Calculated properties

formula; symmetry; observed; method; remark; result
skutterudite rhodium triarsenide; -; -; rVV10; -; "isotropic shear modulus 67.6 GPa; isotropic Young's modulus 167 GPa; isotropic Poisson's ratio 0.238; elastic constant C11 204 GPa; elastic constant C12 58.0 GPa; elastic constant C13 58.0 GPa"
spinel cadmium dichromium tetraoxide; Fd3̄m, no. 227; volume = 11.34 Å³/atom (diffraction); r²SCAN+U; -; volume 11.5 Å³ per atom
tetragonal Zr₂Co; I4/mcm, no. 140; formation enthalpy = -79.19 kJ/mol (298 K, direct synthesis calorimetry); MACE-MPA-0 (a learned potential that was trained on PBE), at its own relaxed structure and not DFT's; -; formation energy -0.26 eV per atom
orthorhombic VAu₂; Cmcm, no. 63; volume = 15.93 Å³/atom (diffraction); BLYP; -; volume 18.1 Å³ per atom
CoP3; Im-3; -; r²SCAN+rVV10; -; cohesive energy 4.43 eV per atom
tetragonal RbPb₂Br₅; I4/mcm, no. 140; -; optB86b-vdW; -; formation energy -1.19 eV per atom
orthorhombic rubidium graphite (RbC₈); Fddd, no. 70; -; rVV10; -; volume 13.6 Å³ per atom
half-Heusler ZrNiSn; F-43m; shear modulus = 85 GPa (half-Heusler, isotropic polycrystal, printed as c44, RUS), Young's modulus = 241.1 GPa (half-Heusler, polycrystal, nanoindentation), Poisson's ratio = 0.262 (half-Heusler, polycrystal, PECS sintered); revPBE+D3; -; "isotropic shear modulus 81.8 GPa; isotropic Young's modulus 204 GPa; isotropic Poisson's ratio 0.247; elastic constant C11 261 GPa; elastic constant C12 70.7 GPa; elastic constant C13 70.7 GPa"
cubic strontium dichloride; -; shear modulus = 16.1 GPa (fluorite), Poisson's ratio = 0.327 (fluorite, 298 K, Hill average of single-crystal constants, Brillouin scattering elastic constants), C11 = 70.2 GPa, C12 = 16.4 GPa; HSE06+D3; -; "isotropic shear modulus 15.8 GPa; isotropic Young's modulus 41.8 GPa; isotropic Poisson's ratio 0.324; elastic constant C11 76.8 GPa; elastic constant C12 21.0 GPa; elastic constant C13 21.0 GPa"
zincblende cadmium(II) sulfide; -; formation enthalpy = -148 kJ/mol (give or take 0.022, at 298 K, by oxide melt solution calorimetry); RPBE; -; formation energy -0.64 eV per atom
monoclinic lanthanum magnesium titanate (La₂MgTiO₆); P2₁/c, no. 14; -; r²SCANh; -; electronic permittivity 4.56
cubic double perovskite barium magnesium tungstate; -; -; PBE+D3; the highest of several; LO phonon at Γ 692 cm⁻¹
iron(II) aluminate spinel; -; shear modulus = 84.5 GPa (hercynite, spinel, single crystal, 298 K), Poisson's ratio = 0.324 (spinel, 298 K, Hill average from single-crystal constants, ultrasonic pulse), C11 = 266 GPa (single crystal, MHz ultrasonics), C12 = 182.5 GPa (hercynite, spinel, single crystal, 298 K); revPBE+D3; D3 may have made this false; "isotropic shear modulus 73.9 GPa; isotropic Young's modulus 196 GPa; isotropic Poisson's ratio 0.330; elastic constant C11 253 GPa; elastic constant C12 162 GPa; elastic constant C13 162 GPa"
hexagonal YCo₃B₂; P6/mmm, no. 191; Debye temperature = 573 K (calorimetric, specific heat); r2SCAN; -; "longitudinal speed of sound 7.28 km/s; transverse speed of sound 4.33 km/s; Debye temperature 646 K"
D022 titanium trialuminide; I4/mmm, no. 139; -; LAK; -; volume 15.8 Å³ per atom
cubic mercury(II) fluoride (HgF₂); Fm3̄m, no. 225; -; PBE0; -; theoretical least direct gap 3.63 eV